Calculations on SnSi3C2Ge2 (#8) with PET-OMAD-S (machine-learned potential) yield a V/N of 15.8 Å3/atom.

Calculations on Al3PAs2 (Imm2) with PBEsol+D3(BJ) yield a heat of formation of -0.42 eV atom⁻¹.

Calculations on Pr2NiTiO6 (#225) (P = 4 GPa) with DFT (PBEsol) yield an electronic density of states at the Fermi level N(E_F) of 2.300 states/eV per atom, a spin polarisation near the Fermi level of 82.39 % and a max. atomic spin moment m_s of 2.035 Bohr magnetons.

Calculations on Au4NCl (I-4m2) with LAK yield a near-Fermi-level density of states (DOS, window half-width ≈ 0.2 eV) of 0.160 states/eV per atom.

With DFT (PBE), we obtain for YGa2Al3N6 (P3m1) a computed minimum direct energy gap of 2.222 eV.

Calculations on potassium metaantimonate (#62) with HSE06 hybrid DFT yield a computed bandgap energy of 0.79 eV.

With rSCAN, we obtain for GeCSi6 (Cm) (-3.6% biaxial strain in the (100) plane) a computed bandgap energy of 0.00 eV.

With DFT (PBE), we obtain for ilmenite-type MgSnO3 (R-3) an electron effective mass m* of 0.26 m_e.

With WC, we obtain for Pt2PdNiGe4 (#6) (P = 3 GPa) a near-Fermi-level density of states (DOS, window half-width ≈ 0.2 eV) of 0.293 states/eV per atom.

With DFT (PBE), we obtain for YInAlN3 (C2/m) (remark: doubtful: it includes the strain energy of another functional's geometry) a heat of formation of -0.84 eV atom⁻¹.

With MACE-MPA-0+D3(BJ) (machine-learned potential), we obtain for AgInSTe (#5) (C2 atomic arrangement) a B_0 of 43 GPa.

With DFT (PBE), we obtain for Li16Ta2N8O (#148) ((0001) in-plane biaxial strain of +0.75%) a unit cell dimension a of 6.025 Å, a length of lattice vector c of 25.32 Å, a ρ of 3.761 g/cm3, a mean nearest-neighbour (NN) spacing of 2.016 Å, a shortest bond length from O to its first coordination sphere of 1.952 Å and a maximum first-shell bond length around oxygen of 2.054 Å.

Calculations on SnSi5C4Ge2 (#156) with DFT (PBE) yield a V/N of 14.6 Å3/atom.

Calculations on Gd3Co2Ni7 (R-3m) with PBE+U yield a V/N of 14.7 Å3/atom.

Experiment gives SnSO4 (Pnma) a volume of 13.87 Å³/atom (diffraction). Calculations on stannous sulfate (#62) with r²SCAN+rVV10 yield a V/N of 13.8 Å3/atom.

Measurements on unstrained GaP (phase not stated) find a hole mass of 0.6 m_e (4 K). With TASK, we obtain for wurtzite gallium phosphide (uniaxial strain ε = +1.5% along [1-100]) a directional harmonic mean hole mass ⟨1/m_h*⟩⁻¹ of 0.324 m_e.

Calculations on InGa2N3 (#119) ((001) in-plane biaxial strain of -1%) with GFN1-xTB (tight binding) yield a lowest ω_opt(Γ) (< 0 if imaginary) of 88.91 cm⁻¹.

Calculations on Ga6Al2NP7 (#6) ((100) in-plane biaxial strain of -1.6%) with GFN1-xTB (tight binding) yield a strain energy per atom of 4.884 meV per atom and a mean in-plane stress σ_∥ (positive = tensile) of -2.372 GPa.

Calculations on half-Heusler MgAuSn with DFT (PBEsol) yield a C44 of 35.13 GPa, a Poisson's ratio (Voigt–Reuss–Hill average) of 0.318, a polycrystalline longitudinal sound velocity of 3.725 km/s, a S-wave velocity of the polycrystalline material of 1.923 km/s and a Θ_D (elastic) of 227.3 K.

Calculations on LaFePtSn2 (#119) with r2SCAN meta-GGA (remark: doubtful: it includes the strain energy of another functional's geometry) yield a heat of formation of -0.56 eV atom⁻¹.

With WC, we obtain for LiCu3In2 (#164) a near-Fermi-level density of states (DOS, window half-width ≈ 0.4 eV) of 0.376 states/eV per atom.

With r2SCAN meta-GGA, we obtain for TiTa (#166) a computed bandgap energy of 0.00 eV.

Calculations on Ir2PtNiSi4 (#6) with LAK yield a computed bandgap energy of 0.00 eV.

With DFT-LDA, we obtain for MgZnO2 (#156) an energy per atom referenced to the Cm structure of -1.78 meV per atom.

With DFT (PBEsol), we obtain for Co2NiSi6 (I4/mmm) a near-Fermi-level density of states (DOS, window half-width ≈ 0.2 eV) of 0.240 states/eV per atom.

Calculations on CoNi2CuAl4 (Pmmm) with DFT (PBEsol) yield a V/N of 11.9 Å3/atom.

With DFT (PBEsol), we obtain for ZrTi2 (#191) (under biaxial strain of +1.5% in the (0001) plane, other dimensions fixed) a computed bandgap energy of 0.00 eV.

Calculations on Mo2SSe3 (#31) ((001) in-plane biaxial strain of -2.4%) with MACE-MPA-0+D3(BJ) (machine-learned potential) yield a strain energy per atom of 18.26 meV per atom and a mean in-plane stress σ_∥ (positive = tensile) of -6.428 GPa.

Calculations on W2S3Te (Pmc21) (-3.6% uniaxial strain along [100]) with DFT-LDA yield a computed minimum direct energy gap of 1.078 eV.

With DFT-LDA, we obtain for WMo3O12 (#6) an electron effective mass m* of 0.93 m_e.

With r2SCAN meta-GGA, we obtain for GeHfO3 (#38) an electron effective mass m* of 0.56 m_e.

Calculations on In2AlP2As (#119) with DFT-LDA yield a B_0 of 72 GPa.